Computed values

| Compound | Symmetry | Case | expt. | Theory | Result |
|---|---|---|---|---|---|
| Cu₄Ti₃ | #139 | (001) plane strained biaxially by +2.4% | unstrained Cu4Ti3 (I4/mmm): volume = 13.86 Å³/atom (diffraction) | DFT-PBEsol | volume 14 Å³/atom |
| AuNi₂Hf₂ | #127 | - | - | SevenNet-l3i5 (machine-learned potential) | elastic constant C44 46.26 GPa; Poisson's ratio (Hill average) 0.370; longitudinal speed of sound in a polycrystal 4.021 km/s; transverse speed of sound in a polycrystal 1.824 km/s; elastic Debye temperature 241.9 K |
| BiSr₂AsO₂Te₃ | #8 | - | - | DFT-PBEsol | mean electron mass 0.32 m_e |
| Sn₄CaSe₅ | #166 | - | - | DFT-HSE06 | calculated band gap 0.2 eV |
| SnSe2 | R-3m | - | SnSe2 (CdI2 type, P-3m1): smallest direct gap = 1.97 eV (single crystal, 77 K, allowed direct transitions, optical absorption edge) | HSE06+D3 | calculated smallest direct gap 1.459 eV |
| InHgAsS | #160 | - | - | DFT-PBEsol | volume 27 Å³/atom |
| ordered Cs₀.₅Rb₀.₅Te₀.₅Se₀.₅ | #156 | - | - | DFT-HSE06 | volume 47 Å³/atom |
| ordered Cs₂Rb₀.₅K₀.₅As | #187 | - | - | PET-MAD-S 1.6 (machine-learned potential) | bulk modulus 12 GPa |